crystal	space group	system	theory	remark	result	experiment
rhombohedral Nb₂Cr₃Al	R3̄m	substitutional In on the Al site (InAl), 1 in 4	r²SCAN	-	energy of substitution 1.82 eV	-
monoclinic Co₃Pt₂Ni₄(100)	C2/m	11.4 Å film	HISS	-	workfunction 4.38 eV	-
ScTi2Pt9	P4/mmm	neutral H interstitial, 24-atom cell	GGA-PBEsol	-	electronic DOS in a window of about ±0.4 eV centered on the Fermi energy 0.356 states/eV per atom	-
orthorhombic Ba₄La₄Sb₃As	Amm2	-	r²SCAN	-	ΔE_f -1.08 eV per atom	-
2H delafossite CuAlO₂(101̄0)	-	7.4 Å film	BEEF-vdW	-	E_vac − E_VBM 5.04 eV	-
trigonal BeZn₂SeTe₂(112̄0)	P3m1	4.1 Å film	DFT-LDA	doubtful: it includes the strain energy of another functional's geometry	surface energy γ 0.48 J m⁻²	-
monoclinic Na₂HSI	P2₁/m	substitutional P on the S site (PS), 1 in 8	GGA-PBEsol	doubtful: differences from other cells or methods may come from unequal k-meshes, smearings or other settings	largest local magnetic moment (spin contribution) 0.113 μB	-
orthorhombic BaUO₄	Pbcm	-	HSE	-	ΔE_f -3.39 eV per atom	formation enthalpy -1994 kJ/mol, or -3.444 eV/atom (compiled experimental value)
FeSbSe	P21/c	(001) surface, 11.3 Å film	r²SCAN+rVV10	-	largest local magnetic moment (spin contribution) 2.828 μB	-
cubic MgGa₃	Pm3̄m	-	r²SCAN+SOC	-	ΔE_f -0.04 eV per atom	-
monoclinic BaAgSbSe₃(010)	P2₁/m	12.7 Å film	HSE	-	E_vac − E_VBM 4.98 eV	-
triclinic Pb₇SnS₆Se₂	P1̄	neutral interstitial O (Oᵢ), 32-atom cell	HSE	-	maximum change in position of a host atom 0.504 angstrom	-